Simulation summary

| Compound | Space group | Case | expt. | Functional | Calculated E<sub>gap</sub> [eV] |
|---|---|---|---|---|---|
| B<sub>2</sub>AsSb | R3m | +2.4% biaxial strain in the (0001) plane, other dimensions held | - | sX-LDA | 1.06 |
| InBiTe<sub>2</sub> | R-3m | - | - | DFT-PBEsol | 0.00 |
| Ta<sub>3</sub>Ti<sub>3</sub>CN<sub>2</sub> | P3m1 | - | - | DFT-HSE06 | 0.00 |
| CsBeAs | P-6m2 | - | - | DFT-HSE06 | 1.38 |
| Cr<sub>2</sub>Mn<sub>3</sub>Al | P4/mmm | at 20 GPa | - | WC | 0.00 |
| Fr2K2OBrCl | I4mm | - | - | rSCAN | 1.37 |
| GaVO<sub>4</sub> (gallium vanadate) | I-4 | at 6 GPa | - | RS-DDH | 5.88 |
| In<sub>2</sub>GaAs<sub>3</sub> | P3m1 | - | - | PBE0 | 1.01 |
| In2GaTe2Se | P-3m1 | +3% biaxial strain in the (11-20) plane, other dimensions held | - | DFT-HSE06 | 0.00 |
| BaTiIrIn | F-43m | - | - | WC | 0.00 |
| Ca<sub>3</sub>Al<sub>2</sub>Te<sub>6</sub> | R3 | - | - | DD-RSH-CAM | 1.73 |
| CClF<sub>3</sub> (CFC-13) | Cmc2<sub>1</sub> | at 8 GPa | - | rVV10 | 6.35 |
| GaAlO<sub>3</sub> | P2<sub>1</sub>/m | - | GaAlO3 (alloy, R-3c): band gap = 6.45 eV (film, XPS energy-loss onset) | r²SCANh | 5.10 |
| AlB<sub>4</sub>N<sub>5</sub> | I-4 | +4.5% biaxial strain in the (001) plane, other dimensions held | - | DFT-HSE06 | 4.93 |
| Li<sub>2</sub>SnF<sub>6</sub> (lithium hexafluorostannate) | P-31m | - | - | DFT-HSE06 | 7.72 |
| Ba<sub>2</sub>TaSnO<sub>6</sub> | Fm-3m | - | - | DFT-HSE06 | 0.00 |